{"compound": "Sr3Ca(O2)4", "space_group": "I4/mcm", "system": "(114) surface", "method": "r2SCAN", "surface energy [J/m2]": 0.79}
{"compound": "orthorhombic Gd3NTe3(0 0 1) surface", "space_group": "Cmce", "method": "r2SCAN+rVV10", "ionization energy [eV]": 5.15}
{"compound": "triclinic Bi5La3O12", "space_group": "P-1", "method": "r2SCANh", "energy of formation [eV/atom]": -2.21}
{"compound": "monoclinic Ir2Fe3", "space_group": "C2/m", "method": "r2SCAN", "bulk modulus [GPa]": 223}
{"compound": "Cr2GeC MAX phase(10-10) surface", "space_group": "P63/mmc", "method": "PBEsol", "surface energy [J/m2]": 1.79}
{"compound": "orthorhombic SbSeBr", "space_group": "Pnma", "method": "r2SCAN+D4", "computed least direct gap [eV]": 1.78}
{"compound": "rhombohedral AlLaO3(11-20) surface", "method": "r2SCAN+rVV10", "remark": "about 1.3 eV less on a face of like energy", "semilocal ionisation energy [eV]": 6.84, "semilocal electron affinity [eV]": 2.50}
{"compound": "orthorhombic Ni11B8", "space_group": "Pbam", "method": "r2SCAN", "volume [Å³/atom]": 8.3}
{"compound": "cubic Ce3N4", "space_group": "I-43d", "method": "HSE06", "computed band gap [eV]": 2.42}
{"compound": "MgRh2Ga", "space_group": "Fm-3m", "method": "r2SCAN", "computed band gap [eV]": 0.00}
{"compound": "KYPt4", "space_group": "P6/mmm", "method": "r2SCAN", "net moment [μB/atom]": 0.00}
{"compound": "Ba4ZnO", "space_group": "Cmcm", "method": "r2SCAN", "energy of formation [eV/atom]": -0.96}
{"compound": "monoclinic Ga15In16Si2P31", "space_group": "Pm", "method": "r2SCANh", "energy of formation [eV/atom]": -0.41}
{"compound": "monoclinic SnSr3Se2S2", "space_group": "Cm", "method": "r2SCAN+rVV10", "bulk modulus [GPa]": 43}
{"compound": "tetragonal MgSi7P2", "space_group": "I-4m2", "system": "neutral missing magnesium atom, magnesium-rich environment", "method": "r2SCAN", "defect formation energy [eV]": 2.84}
{"compound": "cubic Pd3V", "space_group": "Pm-3m", "method": "r2SCAN", "bulk modulus [GPa]": 185, "measured": "Pd3V (I4/mmm): bulk modulus 180.3 GPa (ultrasonic sound velocities at 10 MHz)"}